First-principles data

RuCo₅Cu₂ (P-6m2), gold atom occupying a copper lattice site, 25% Au / PBEsol / density of states within about 0.4 eV of the Fermi level: 1.037 states/eV per atom / spin polarisation near the Fermi level: -35.67 % / net spin moment of the cell: 15.98 μB / largest spin moment on one atom: 1.681 μB
Mg2Zn3S4Te (Cm), neutral Cu interstitial, 30-atom cell, from the pure elements / r2SCAN+D3(BJ)-ATM / formation energy: 2.00 eV
CsTl₂NbTe₄ (I-42m) / PET-OMAD-S (machine-learned potential) / formation energy: -0.41 eV/atom
Nb₄Mo₃Ru₂ (P-3m1), (10-10) slab, 7.7 Å film / rVV10 / work function: 4.23 eV
CeAgAs₂ (P4/nmm) / r2SCAN / largest spin moment on one atom: 0.564 μB; vs measured: CeAgAs2 (orthorhombic HfCuSi2 derivative, Pbcm): ordered moment = 1 μB (powder, for Ce, neutron diffraction)
Y2RuNi (P4/mmm), (110) surface, 11.9 Å film / PBEsol / surface energy: 1.55 J/m2
NiHfAs2, (100) film, about 10 Å thick (on the ordered crystal's own axes) / r2SCAN / work function: 4.47 eV
TaMnTe₂, two-dimensional (2D) nanosheet / PBEsol / lattice constant a: 6.139 Å / lattice constant b: 7.839 Å / height between the outermost atoms: 4.585 Å